RbSbS2 (P-1) by r2SCAN -> m_h* along the heaviest direction 12.491 m_e, vertical energy spacing from the valence band edge to the next band below 0.14 eV, maximum electron or hole effective mass over all directions 12.49 m_e
Ba3Cd2As4 (C2/m) by r2SCAN+rVV10 -> volume 29.4 Å³ per atom [expt.: volume = 29.56 Å³/atom (296 K, diffraction)]
TlScSe2 (R-3m) by r2SCAN+rVV10 -> calculated bandgap 0.80 eV
Ca(N3)2 (C2/c) by r2SCAN, of the electrons alone, at long wavelengths -> real part of the refractive index 1.667, birefringence Δn 0.483
γ-TeO2 (P212121) by a calculation of effective masses (r2SCAN on HSE06's structure, without spin-orbit coupling) -> hole effective mass in the lightest direction 2.03 m_e, m_h* along the heaviest direction 5.32 m_e, vertical energy spacing from the valence band edge to the next band below 0.57 eV, minimum energy separation to the next conduction band for states near the CBM 0.20 eV, minimum energy spacing between the highest and second-highest valence bands near the band edge 0.32 eV
CrSCl (I41md), transition: Curie by PBE force theorem, Monte Carlo -> T_C (magnetic force theorem) 157 K
CuHgSeCl (Pbam) by r2SCAN+D4 -> theoretical density 6.71 g/cc, ΔE vs. competing phases 17 meV per atom [expt.: CuHgSeCl (orthorhombic): density = 6.71 g/cm³]
Ca3Ga2TiO8 (Pc) by HSE06 -> calculated bandgap 3.23 eV